Formula & Symmetry & System & Functional & Remark & Result & expt. \\
\hline
TiCs$_{2}$Br$_{5}$I & I4mm & under biaxial strain of -0.5% in the (110) plane & DFT (PBEsol) & - & minimum optical phonon frequency ω$_{min}$ at the Γ point (imaginary modes negative) 29.02 cm^-1 & - \\
Bi$_{4}$Se$_{4}$I$_{3}$Cl & Cm & - & PET-OMat-S+D3(BJ) (machine-learned potential) & - & ΔE$_{f}$ -0.62 eV per atom & - \\
PbSi$_{7}$C$_{2}$Ge$_{6}$ & Imm2 & - & r2SCAN meta-GGA & - & V/N 18.9 Å^3/atom & - \\
ScYS$_{3}$ (scandium yttrium sulfide) & R3c & - & PET-OMat-S (machine-learned potential) & - & second-order elastic constant C$_{44}$ 35.33 GPa; ν (Hill average) 0.326; v$_{L}$ (polycrystal) 5.821 km/s; polycrystalline shear wave velocity 2.960 km/s; Debye temperature from elastic wave velocities 346.2 K & - \\
AuCoSe2 & P63/mmc & - & r2SCAN meta-GGA & - & ΔE$_{f}$ -0.27 eV per atom & - \\
CaFe2O4-type In$_{2}$SrO$_{4}$ & - & under biaxial strain of -2% in the (010) plane & r2SCAN meta-GGA & - & static dielectric constant ε$_{0}$ 12.6 & unstrained In2SrO4 (Pnma): static permittivity 11.2 (polycrystal, infrared reflectivity) \\
ordered Si$_{0.5}$Ge$_{0.5}$N & Pmn2$_{1}$ & - & r2SCAN+D3(BJ) & - & static dielectric constant ε$_{0}$ 8.7 & - \\
L21 InPd$_{2}$Gd & - & - & r2SCAN meta-GGA & - & V/N 19.6 Å^3/atom & volume 19.27 Å³/atom (diffraction) \\
B$_{5}$N$_{4}$Sb & Imm2 & - & r2SCAN meta-GGA & - & mass density 4.767 g/cm^3; mean nearest-neighbour (NN) spacing 1.684 Å; cell length b 15.98 Å; c-axis length 3.832 Å; average nearest-neighbor distance at the 4-coordinate Sb site 2.326 Å & - \\
LiRbGeF$_{6}$ & P312 & in the unit cell of CsLiGeF$_{6}$ & DFT (PBEsol) & - & static dielectric constant ε$_{0}$ 6.6 & - \\
LiO (lithium oxide) & P-6m2 & - & SCAN & - & V/N 8.1 Å^3/atom & LiO (P63/mmc): volume 8.47 Å³/atom (diffraction) \\
Ca$_{2}$MgH$_{6}$ (calcium magnesium hydride) & P-3m1 & - & WC & doubtful & average electron effective mass 0.44 m_e & - \\
Nb & Fddd & -0.75% biaxial strain in the (010) plane & DFT-LDA & - & V/N 17.3 Å^3/atom & unstrained Nb (Im-3m): volume 17.98 Å³/atom (diffraction) \\
CaAu$_{2}$Ga$_{3}$ intermetallic & P6/mmm & - & HSE12+SOC & - & V/N 19.1 Å^3/atom & - \\
BaZr$_{2}$As$_{2}$ (barium zirconium arsenide) & I4/mmm & - & r2SCAN meta-GGA & - & mean density of states in a window of roughly ±0.2 eV centred on E$_{F}$ 0.705 states/eV per atom; ħω_p (directional average) 3.719 eV; basal-plane Drude plasma energy ħω_p 3.870 eV; c-axis Drude plasma frequency 3.396 eV; direction-averaged resistivity scaling figure of merit (ρ$_{0λ}$) 16.30 10⁻¹⁶ Ω m²; ab-plane ρ × λ 14.99 10⁻¹⁶ Ω m² & - \\
γ-Si$_{3}$N$_{4}$ & - & shear strain of +3.6% between the [001] and [110] directions & r2SCAN+D3(BJ) & - & elastic strain energy 12.06 meV/atom; tangential stress 13.12 GPa & - \\
GaIn$_{4}$P$_{4}$As & Imm2 & - & GFN1-xTB (tight binding) & without LO-TO splitting & maximum zone-center phonon frequency (no LO-TO splitting) 356 cm^-1 & - \\
MnPtBr$_{6}$ (manganese platinum bromide) & R-3 & - & HSE06 hybrid DFT & not the ground state; doubtful & harmonic mean of the directional hole effective masses 1.571 m_e & - \\
MgNbGa2 & P4/mmm & - & DFT-LDA & - & ΔE$_{f}$ -0.21 eV per atom & - \\
YN (yttrium nitride) & P6$_{3}$/mmc & shear strain of +3% between the [1-100] and [11-20] directions & TASK & - & calculated band gap 1.71 eV & unstrained YN (Fm-3m): band gap 1.5 eV \\
GaSCl & R3m & - & rev-vdW-DF2 & without LO-TO splitting & maximum zone-center phonon frequency (no LO-TO splitting) 413 cm^-1 & - \\
Ac$_{4}$SeS$_{3}$Cl$_{4}$ & P-43m & - & DFT (PBEsol) & - & average electron effective mass 0.63 m_e & - \\
Mn$_{2}$CoSn intermetallic & F-43m & - & HSE06 hybrid DFT & - & mean density of states in a window of roughly ±0.2 eV centred on E$_{F}$ 0.317 states/eV per atom & - \\
wurtzite ZnS & - & - & PET-OMAD-S+D3(BJ) (machine-learned potential) & - & V/N 18.7 Å^3/atom & volume 19.81 Å³/atom (diffraction) \\